Computed values

## barium beryllium tin oxide BaBe₄SnO₇ [P6₃mc, No. 186]
HSE06 results
calculated band gap: 6.20 eV

## Ba₆CaNi₂W₃O₁₈ [P3̄m1, No. 164]
HSE06 results
calculated band gap: 4.19 eV

## barium tetragermanate [P321, No. 150]
DD-RSH-CAM with spin-orbit coupling results
calculated band gap: 7.28 eV

## Be₂AsBr [I4̄2d, No. 122]
r2SCAN+rVV10 results
calculated band gap: 2.55 eV

## zirconium tin oxide Zr₂SnO₆ [P4₂/mnm, No. 136]
HSE06 results
calculated band gap: 4.38 eV

## bismuth niobium oxide Bi₃NbO₇ [C222₁, No. 20]
HSE06 results
calculated band gap: 3.05 eV

## Eu₆ClF₁₃ [P2₁/c, No. 14]
r²SCAN results
calculated band gap: 0.00 eV

## copper(I) hexafluorophosphate [R3̄, No. 148]
HSE06 results
calculated band gap: 3.86 eV

## K2Sb4O11 [R-3c]
r²SCAN results
calculated band gap: 1.49 eV

## NaLa(O₂)₂ [I4₁/amd, No. 141]
HSE06 results
calculated band gap: 5.10 eV

## CuMg₃₀BSe₃₂ [P4̄3m, No. 215]
HSEsol results
calculated band gap: 2.38 eV

## molybdenum telluride MoTe [P6₃/m, No. 176]
HSE06 results
calculated band gap: 0.33 eV

## CaLu₅Sc₅SiO₁₈ [Pmc2₁, No. 26]
r2SCAN0 results
calculated band gap: 5.83 eV

## Ca₂MgTeSe₂ [Immm, No. 71]
HSE06 results
calculated band gap: 2.58 eV

## Si [C2/m]
HSE06 results
calculated band gap: 0.51 eV
experiment: Si (diamond structure, Fd-3m): band gap = 1.12 eV

## NdTiSbO6 [P-1]
HSEsol results
remark: 4f levels left out
calculated band gap: 4.53 eV

## Cu3Au-type MgPt₃
revTPSS results
calculated band gap: 0.00 eV

## CuZnScO3 [R3m]
HSE06 results
calculated band gap: 2.98 eV

## Ca23PbW7PoO48 [P-1]
r2SCANh results
calculated band gap: 1.23 eV

## cesium phosphide Cs₃P₇ [Cm, No. 8]
r²SCAN results
calculated band gap: 2.52 eV

## alpha-yttrium fluorosulfide [P4/nmm, No. 129]
DD-r2SCANH with spin-orbit coupling results
calculated band gap: 2.83 eV

## lanthanum hafnium oxide La₄Hf₃O₁₂ [P1̄, No. 2]
HSE06 results
calculated band gap: 5.66 eV

## skutterudite PrRu₄As₁₂
r²SCAN results
remark: 4f levels left out
calculated band gap: 0.00 eV
experiment: band gap = 0 eV (a metal, no gap)

## Be₄Ga₄SbAs₃Te₄ [P222₁, No. 17]
r2SCAN+rVV10 results
calculated band gap: 1.61 eV

## copper tungsten oxide Cu₂WO₄ [Cmc2₁, No. 36]
r²SCAN results
calculated band gap: 0.17 eV
experiment: Cu2WO4 (P1): band gap = 1.97 eV (powder, diffuse reflectance)

## Mg₄Ta₆Mo₆InGeC₉ [Cm, No. 8]
r²SCAN results
calculated band gap: 0.00 eV

## NaAgBeSiS₄ [C222₁, No. 20]
HSE06 results
calculated band gap: 3.68 eV

## silver gallium aluminum oxide Ag₂GaAlO₄ [Pc, No. 7]
DD-r2SCANH with spin-orbit coupling results
calculated band gap: 3.08 eV

## NaAgScInO4 [P21/m]
DD-RSH-CAM with spin-orbit coupling results
calculated band gap: 4.13 eV

## calcium ferrite-type magnesium aluminate [Pnma, No. 62]
HSE06 results
calculated band gap: 7.18 eV

## Ba₂Zn(BO₃)₂ [R3̄m, No. 166]
r²SCAN results
calculated band gap: 4.49 eV

## LiAgP₂S₆ [C2/m, No. 12]
an optimally tuned hybrid with spin-orbit coupling results
calculated band gap: 3.04 eV